- InGa$_{6}$As$_{6}$Sb (R3m), pressurized to 2 GPa: DFT-r2SCAN V/N 23.7 A^3/atom
- KNaPuCl$_{6}$ (Cm), +2% equibiaxial strain in (001): MACE-MPA-0 (machine-learned potential) V/N 34.8 A^3/atom
- CaIrO$_{3}$ (P6$_{3}$22), pressurized to 2 GPa: DFT-HSE06 V/N 13.3 A^3/atom; vs measured: CaIrO3 (Cmcm) at ambient pressure: volume 11.34 Å³/atom (diffraction)
- HfH$_{2}$Se$_{2}$ (C2/m): rev-vdW-DF2 V/N 21.4 A^3/atom